Computed values

Crystal, Symmetry, System, expt., Theory, Volume per atom [Å3/atom]
RuWTa2Hf2, Pmm2, 2 + 2 superlattice, -, PBEsol, 17
Cu2GeTeSe2, Cmc21, -, -, r²SCAN, 23
BaAg2As2, I4/mmm, -, "volume = 23.02 Å³/atom (295 K, diffraction)", MACE-MPA-0 (machine-learned potential), 24
LiPdCu6, P4/mmm, 1 + 1 superlattice, -, MACE-MPA-0 (machine-learned potential), 13
Au2TiSc, Pmm2, 3 + 3 superlattice, -, PBEsol, 18
LaZr2Pd2, I4/mmm, -, -, r²SCAN, 24
Fe2Mn2Sc4Si3Ge, Pm, 2 + 2 superlattice, -, r²SCAN, 16
reidite (ZrSiO4), I41/a, -, volume = 10.09 Å³/atom (diffraction), AM05, 10
PdIr2CoSi2Ge2, Pm, 1 + 1 superlattice, -, r²SCAN, 14
Ga2Pt4VZr, P-6m2, 1 + 1 superlattice, -, LDA, 16
ordered Mg0.5Cd0.5Te, P-3m1, 3 + 3 superlattice, -, PET-OMat-S (machine-learned potential), 28
MgZrCo4, F-43m, -, -, PBEsol, 13
AlZrHf, C2/m, 2 + 2 superlattice, -, HSE06, 20
powellite (MoCaO4), -, -, "volume = 12.99 Å³/atom (298 K, diffraction)", r²SCAN, 13
InHS, P-1, -, -, r2SCAN+D3(BJ), 22
AlPdNi, P4/nbm, 2 + 2 superlattice, -, HSE12s, 13